Calculated properties

| Compound | Symmetry | System | Theory | Remark | Result | experimental value |
|---|---|---|---|---|---|---|
| monoclinic InAl2P2Sb | Cm, monoclinic | - | PET-OMAD-S (machine-learned potential) | - | θD^el 324.0 K | - |
| rhombohedral CsAuF6 (cesium hexafluoroaurate) | R-3m, rhombohedral | ε_biax = +1% in the (0001) plane | PBE0-1/3+SOC | - | calculated minimum vertical band gap 6.492 eV; E(ε) − E(0) 0.301 meV/atom; mean in-plane stress σ∥ (positive = tensile) 0.236 GPa | - |
| orthorhombic Ag2HgGeSe2Te2 | Fmm2, orthorhombic | - | PBEsol | without LO-TO splitting | highest Γ-point phonon frequency 236 1/cm | - |
| F | R-3m | - | HSE06+D3 | - | calculated minimum vertical band gap 6.100 eV | - |
| rhombohedral BaBi2ZrO6 | R-3, rhombohedral | - | PBEsol | - | calculated minimum vertical band gap 2.659 eV | - |
| tetragonal InSc2Hf | P4/mmm, tetragonal | - | HSE06 | - | calculated band gap 0.00 eV | - |
| LiBa4B3N6 | Im-3m | - | PBEsol | - | lowest zone-center optical phonon frequency (negative if imaginary) -152.7 1/cm; average high-frequency dielectric constant 4.532; static refractive index n(0) averaged over directions 2.129; ne − no 0.000 | - |
| titanium dioxide-B | - | +1.5% uniaxial deformation along [001] | rigid-ion Morse (force field) | doubtful: it relaxed to a cell whose proportions differ from the given one's by over 8% | volume per atom 12.4 Å³ per atom | unstrained TiO2 (P42/mnm): volume = 10.39 Å³/atom (diffraction) |